Computed values

Compound, Symmetry, System, Functional, Remark, Calculated lowest direct bandgap [eV], experiment
high-pressure rhombohedral KO₃Cl, -, "(112̄0) slab, 11.4-Å-thick slab", PBE, -, 5.386, bulk KO3Cl (P21/m): band gap 8.0 eV (reflection and photoemission yield spectra)
Sc2GaAl3N6, C2/m, "(100) surface, 9.1 Å film", PBE, -, 0.835, -
cadmium mercury selenide (CdHgSe₂), P3m1, "(112̄0) slab, 8.8-Å-thick slab", HSE06, -, 1.831, -
BiSbTe₃, P2/m, -, HSE06, -, 0.330, -
orthorhombic CdP₂, -, "(010) slab, 5.5-Å-thick slab", r²SCAN, -, 1.176, "bulk CdP2 (P43212): band gap 2.02 eV (single crystal, 293 K)"
CsCNS, -, "(100) film, roughly 8 angstroms thick", HSE06@PBE, -, 5.023, -
GaTaC2, R3m, "(11-20) surface, 3.4 Å film", PBE0@PBE, -, 2.325, -
NbNO, I41md, "(100) surface, 7.8 Å film", HSE06@PBE, -, 2.958, "NbNO (P21/c): band gap 2.3 eV (film, 40 nm, (100) face, absorption edge from transmittance and reflectance)"
gallium aluminum telluride (GaAlTe₂), P3m1, "sheet, N = 2 layers", HSE06@PBE, -, 2.472, -
Si, C2/m, "(001) surface, 20.4 Å film, hydrogen-capped", HSE06@PBE, -, 1.414, "bulk Si (Fd-3m): smallest direct gap 3.4 eV (298 K, at Γ)"
ferroelectric orthorhombic HfO₂, -, "(100) slab, 10.4-Å-thick slab", HSE06@PBE, -, 5.978, "bulk HfO2 (monoclinic, P21/c): smallest direct gap 5.61 eV (powder, 300 K, diffuse reflectance)"
GeSiO4, P21/c, "(010) surface, 8.6 Å film", HSE06@PBE, -, 4.892, -
BiSbSe₂Te, R3m, "sheet, N = 3 layers", PBE, -, 0.485, "bulk BiSbSe2Te (alloy, R-3m): band gap 0.26 eV (5 K, onset of infrared transmittance)"
CaCN₂, R3̄m, "(112̄0) slab, 5.6-Å-thick slab", revPBE, -, 2.777, -
BiNbC2, R3m, "sheet, 1 layer", r2SCAN+rVV10, -, 1.943, -
2H-MoTe₂, P6₃/mmc, "sheet, N = 3 layers", rev-vdW-DF2, -, 1.046, bulk MoTe2 (P63/mmc): smallest direct gap 1.03 eV (room-temperature photoluminescence)
hafnium zirconium oxide (HfZrO₄), -, "(010) film, ~10 Å thick, indexed on the ordered crystal's axes", rSCAN, -, 3.840, -
CaH4CdO4, P2/m, "sheet, 3 layers", HSE06@PBE, -, 4.413, -
WSSe, R3m, "sheet, N = 2 layers", SCAN, -, 1.258, "WSSe (alloy, P63/mmc): optical gap 1.77 eV (1 layer, micro-photoluminescence peak)"
NaLiAl2Se4, C2221, "(010) surface, 9.6 Å film", r2SCAN+rVV10, -, 1.405, -
Ga₂AsSb, P3m1, "(112̄0) slab, 6.3-Å-thick slab", PBE, -, 0.964, "bulk GaAs0.5Sb0.5 (alloy, F-43m): band gap 0.81 eV"
beryllium fluoride (BeF₂), P6₂22, -, HSE06, -, 10.50, -
HfPtSSe₃, Pm, "sheet, N = 2 layers", LDA, -, 0.507, -
ZrGeTe₄, Cmc2₁, -, PBE0@PBE, -, 1.608, -
KSbS₂, C2/c, "(001) slab, 14.8-Å-thick slab", HSE06@PBE, -, 2.115, "bulk KSbS2 (C2/c): band gap 1.67 eV (polycrystal, 300 K, database entry flagged as not calculated)"
indium gallium selenide (InGaSe₂), P6₃mc, "sheet, 1 monolayer", r2SCAN+D4, -, 2.098, -
Bi₂Sb₂SeTe₅, Pm, "sheet, 1 monolayer", LDA, -, 1.033, -
Pb₂STe, R3̄m, "(112̄0) slab, 8.7-Å-thick slab", r²SCAN, -, 1.425, -
SnGe2, C2/m, "(001) surface, 5.4 Å film, hydrogen-capped", PBEsol, -, 1.034, -
rhombohedral GeSe, R3m, "(11-20) surface, 3.9 Å film", HSE06@PBE, -, 1.733, "bulk GeSe (Pnma): smallest direct gap 1.15 eV (single crystal, room-temperature absorption)"
gallium indium oxide (GaInO₃), R3c, "(112̄0) slab, 5.3-Å-thick slab", HSE06@PBE, -, 2.826, "bulk GaInO3 (β-Ga2O3 type, C2/m): band gap 3.3 eV (approximate)"
γ-CuBr, F-43m, "(110) surface, 11.8 Å film", revPBE+U, "doubtful: the cells may differ in a second way, such as a distortion that only some of them made, so their differences needn't come from the stated change", 1.841, "bulk CuBr (cubic, F-43m): band gap 2.94 eV (300 K, direct)"